DFT results

Crystal; Space group; measured; Functional; Formation enthalpy [eV/atom]
orthorhombic indium orthovanadate; -; -; MS2; -2.08
ruthenium diselenide; Pa-3; formation enthalpy = -160 kJ/mol (at 298 K, from decomposition pressures); BEEF-vdW; -0.37
chromium germanium carbide MAX phase; P63/mmc; -; vdW-DF3-opt2; -0.12
rock-salt hafnium(IV) carbide; Fm-3m; formation enthalpy = -208 kJ/mol (NaCl-type); OFR2; -1.07
BaSn2S5; Pccn; -; LAK; -0.99
α-anhydrous cadmium sulfate; Pmn21; formation enthalpy = -926.17 kJ/mol (298 K); PBE+D3; -1.40
CsCl-type RuTi; -; formation enthalpy = -154 kJ/mol (by calorimetry); PET-OMat (a learned potential that was trained on PBE), at its own relaxed structure and not DFT's; -0.74
CsInTe2; C2/c; -; PBE0; -0.91
V2NaO4; C2/c; -; BEEF-vdW; -2.25
Nb2CAs MAX phase; P63/mmc; -; r2SCAN+D4; -0.78
A15 V3Ir; Pm-3n; -; PBE; -0.50
Li2SO4·H2O; P21; formation enthalpy = -1736 kJ/mol for Li2H2SO5 (298.15 K, National Bureau of Standards evaluation of thermochemical measurements); LDA; -1.93
MnNa2Ge2Se6; I4/mcm; -; AM05; -0.54
Ta2AlC MAX phase; P63/mmc; -; revPBE; -0.52
Mn2BaSb2; I4/mmm; -; LAK; -0.66
hexagonal nickel sulphide; -; formation enthalpy = -92.8 kJ/mol (NiAs type, 298 K); RPBE; -0.18
manganese thiophosphate; C2/m; -; BEEF-vdW; -0.49
α-tungsten(VI) chloride; -; formation enthalpy = -602.5 kJ/mol, or -0.8921 eV/atom (298 K); PET-OMATPES (a learned potential that was trained on r2SCAN), at its own relaxed structure and not DFT's; -1.05
CrB; Cmcm; formation enthalpy = -75.4 kJ/mol (orthorhombic); revTPSS; -0.57
tolbachite (CuCl2); C2/m; formation enthalpy = -220.1 kJ/mol, or -0.7604 eV/atom (298 K); RPBE; -0.55
L12 Pd3Fe; -; formation enthalpy = -63.99 kJ/mol (high-temperature direct synthesis calorimetry); LDA; -0.01
η-AuSn4; Ccce; AuSn4 (Aea2): formation enthalpy = -39.5 kJ/mol (solution calorimetry); HSE06+D3; -0.08
gamma-Ge3N4; Fd-3m; Ge3N4 (phase not stated): formation enthalpy = -67 kJ/mol, or -0.099 eV/atom (298 K); revPBE; 0.25
A15 niobium-three-tin; Pm-3n; NbSn0.3333 (alloy, Pm-3n): formation enthalpy = -21.59 kJ/mol (298 K, Knudsen effusion mass spectrometry at high temperature); BLYP; -0.02